DFT results

LDA predicts that monoclinic lanthanum tantalate [P21/c, #14] (+1% [010] uniaxial strain) has a hole effective mass (harmonic mean over directions) of 1.819 m0, an elastic strain energy of 0.789 meV per atom and a uniaxial stress σ (positive in tension) of 2.066 GPa.
EAM (force field) gives FeNi5 [P-3m1, #164] (+1.2% [0001] uniaxial strain) an elastic strain energy of 1.413 meV per atom and a uniaxial stress σ (positive in tension) of 3.390 GPa.
LAK gives Sr2HfSnO6 [P4/mmm, #123] a computed minimum direct energy gap of 4.263 eV.
PET-OMat-S+D3(BJ) (machine-learned potential) predicts that In2Ga2P3As [R3m, #160] (-1.5% (0001) biaxial strain) has an atomic volume of 23.0 Å^3/atom.
PBEsol gives IrCo5 [Cmmm, #65] (ε = -3% along [100], all other strain components zero) a DOS near E_F (about ±0.2 eV) of 1.470 states/eV per atom, a spin polarisation near the Fermi level of -18.45 %, a maximum local spin moment of 1.437 μB and a uniaxial stress σ (positive in tension) of -10.69 GPa.
r2SCAN gives Au2BiGaO4 [P-3m1, #164] (lattice parameters set to Ag2BiGaO4 values) a computed VBM–CBM gap of 0.59 eV.
PBEsol gives TiAl [Cmmm] (on the lattice of MoAl) (remark: doubtful) an average Fermi velocity of 3.491 10⁵ m/s.
r2SCAN gives Cu4In3AlO8 [P2/m, #10] (at 6 GPa) a computed VBM–CBM gap of 1.01 eV.
PBEsol predicts that HfZrTiN3 [Imm2, #44] (-1.5% (001) biaxial strain) has a longest Zr–X distance (X = first-shell neighbor) of 2.287 Å and an ε_zz (z normal to the (001) plane) of 1.124 %.
LDA gives Ga3AlN4 [Cm] a computed minimum direct energy gap of 2.517 eV. As measured, Ga3AlN4 (alloy, P63mc) has a band gap of 3.95 eV (film, 106 nm, 300 K, spectroscopic ellipsometry).
PET-OMat-S (machine-learned potential) gives In2Ga2P3Sb [Cm, #8] an atomic volume of 25.7 Å^3/atom.
PBEsol gives RuCuGa [I4mm, #107] (lattice parameters set to RuCuAl values) an average nearest-neighbor distance ⟨d_NN⟩ of 2.529 Å and an average distance from the Ga site to its 8 nearest neighbors of 2.533 Å.
LDA gives NaSbBr2Cl2 [Pm, #6] a computed minimum direct energy gap of 2.023 eV.
PBEsol predicts that Cs2Pb2Cl3Br3 [P4mm, #99] has an atomic volume of 38.3 Å^3/atom.
LDA gives Ge2Ga2Se5 [P-3m1, #164] an atomic volume of 20.9 Å^3/atom.
PET-OMAD-S (machine-learned potential) gives InB2N3 [Cmc21, #36] (+0.75% (100) biaxial strain) (remark: without LO-TO splitting) a highest-frequency Γ mode without LO–TO splitting of 1017 1/cm.
PBE predicts that a sheet of GaTe (+1.2% biaxial strain in its plane) has an elastic strain energy of 2.243 meV per atom and a mean in-plane stress (σ_xx + σ_yy)/2 (negative in compression) of 0.783 N/m.
PBEsol predicts that HfTi3C2N2 [Pmm2, #25] (-1.5% [010] uniaxial strain) has an atomic volume of 10.1 Å^3/atom.
r2SCAN gives CdZn7S8 [P3m1, #156] (strained +5.4% in shear between [0001] and [1-100]) a computed minimum direct energy gap of 2.133 eV.
PBE+U gives Mn2Ti2O7 [C2/m, #12] a unit-cell edge length a of 6.550 Å, a lattice constant b of 8.518 Å, a lattice constant c of 5.276 Å and a lattice parameter β (conventional cell) of 105.1 deg.
PET-OMat-S+D3(BJ) (machine-learned potential) gives ZnHgI4 [P-4m2, #115] (-2.4% (001) biaxial strain) an atomic volume of 37.1 Å^3/atom.
PBE predicts that CaPbSn2O6 [Amm2, #38] (at 8 GPa) has a unit-cell edge length a of 4.107 Å, a lattice constant b of 7.947 Å, a lattice constant c of 7.926 Å, a ρ of 7.455 g/cm^3, an average nearest-neighbor distance ⟨d_NN⟩ of 2.138 Å and a min. Pb–1NN distance of 2.533 Å.
HSEsol predicts that Fe3TeO6 [R3] has a maximum local spin moment of 3.905 μB.
r2SCAN gives HfSnSi2O8 [I-4m2, #119] a ΔH_f of -2.88 eV atom⁻¹.